Calculated properties

Formula & Symmetry & Case & Theory & Remark & Result & experimental value \\
\hline
ZnIn2S4 & I-4 & - & r2SCAN & - & magnetic moment 0.0 μ_B/atom & - \\
tetragonal Fe$_{2}$GaGe & P4/mmm, tetragonal & - & r2SCAN & - & ρ 7.94 g/cm3; energy above the convex hull of competing phases 202 meV per atom; E$_{coh}$ per atom 3.90 eV atom⁻¹; total density of states (TDOS) at E$_{F}$ 0.55 per eV per atom & - \\
monoclinic As$_{5}$Rh$_{3}$W & Pm, monoclinic & - & r2SCAN+rVV10 & - & enthalpy of formation -0.4 eV atom⁻¹ & - \\
rutile O$_{2}$Os & - & - & r2SCAN & - & volume per atom 11 A^3/atom & volume = 10.75 Å³/atom (diffraction) \\
hexagonal AsBrHg$_{3}$Se$_{4}$ (10$\bar{1}$3) & P6$_{3}$mc, hexagonal & - & r2SCAN+rVV10 & may be polar & γ$_{surf}$ 0.4 J/m^2 & - \\
rhombohedral Li$_{7}$Mo$_{4}$O$_{24}$TaTc$_{3}$ & R3, rhombohedral & - & r2SCAN+U & - & calculated band-gap energy 0.8 eV & - \\
triclinic IrSbScTe$_{5}$ & P1, triclinic & - & r2SCAN+rVV10 & - & ρ 7.31 g/cm3; energy above the convex hull of competing phases 70 meV per atom; E$_{coh}$ per atom 3.95 eV atom⁻¹; total density of states (TDOS) at E$_{F}$ 0.13 per eV per atom & - \\
tetragonal ordered NiHf$_{0.5}$Zr$_{0.5}$S$_{3}$ & I4$_{1}$md, tetragonal & - & r2SCAN+rVV10 & - & magnetic moment 0.0 μ_B/atom & - \\
rhombohedral P$_{4}$ScY$_{3}$ & R3m, rhombohedral & - & r2SCAN & - & ρ 3.81 g/cm3; energy above the convex hull of competing phases 220 meV per atom; E$_{coh}$ per atom 5.35 eV atom⁻¹ & - \\
triclinic NO$_{2}$ (11$\bar{1}$) & P1, triclinic & - & r2SCAN+rVV10 & may be polar & γ$_{surf}$ 0.3 J/m^2 & - \\
monoclinic H$_{2}$MnN$_{6}$V$_{11}$ & Cm, monoclinic & - & r2SCAN & - & shear modulus 148 GPa; Young's modulus 372 GPa & - \\
cubic BCo$_{7}$ (110) & Im$\bar{3}$m, cubic & - & r2SCAN & perhaps lowered by a distortion & γ$_{surf}$ 2.1 J/m^2 & - \\
rhombohedral As$_{2}$O$_{7}$SrTl$_{2}$ & R$\bar{3}$m, rhombohedral & - & r2SCAN & - & calculated band-gap energy 4.1 eV & - \\
BeGeO3 & Cmcm & - & r2SCAN & - & ρ 4.88 g/cm3; energy above the convex hull of competing phases 212 meV per atom; E$_{coh}$ per atom 5.32 eV atom⁻¹ & - \\
rhombohedral AuBiW$_{5}$ & R3m, rhombohedral & - & r2SCAN & - & volume per atom 17 A^3/atom & - \\
SrSnP2 & P212121 & - & r2SCAN+rVV10 & - & K$_{0}$ 49 GPa & - \\
cubic CTi$_{2}$ (311) & - & - & r2SCAN & - & γ$_{surf}$ 2.6 J/m^2 & - \\
orthorhombic Fe$_{2}$S$_{7}$Zr & Amm2, orthorhombic & - & r2SCAN+rVV10 & - & enthalpy of formation -0.7 eV atom⁻¹ & - \\
orthorhombic Ca$_{2}$O$_{5}$Pd$_{2}$ & Pbam, orthorhombic & - & r2SCAN & - & ρ 5.48 g/cm3; energy above the convex hull of competing phases 55 meV per atom; E$_{coh}$ per atom 4.72 eV atom⁻¹ & - \\
trigonal Cu$_{6}$Ge$_{6}$LuY$_{5}$ & P3m1, trigonal & ISPIN = 1 & r2SCAN+rVV10 & - & volume per atom 19 A^3/atom & - \\
triclinic Pd$_{2}$S$_{15}$Sn$_{2}$ & P1, triclinic & - & r2SCAN+rVV10 & - & shear modulus 13 GPa; Young's modulus 34 GPa & - \\
triclinic BaHfO$_{6}$W & P$\bar{1}$, triclinic & - & r2SCAN & - & volume per atom 15 A^3/atom & - \\
monoclinic Ga$_{2}$O$_{3}$Zr & P2$_{1}$/c, monoclinic & - & r2SCAN & - & enthalpy of formation -2.4 eV atom⁻¹ & - \\
cubic CuSb$_{2}$ & Pa$\bar{3}$, cubic & - & r2SCAN+rVV10 & - & magnetic moment 0.0 μ_B/atom & - \\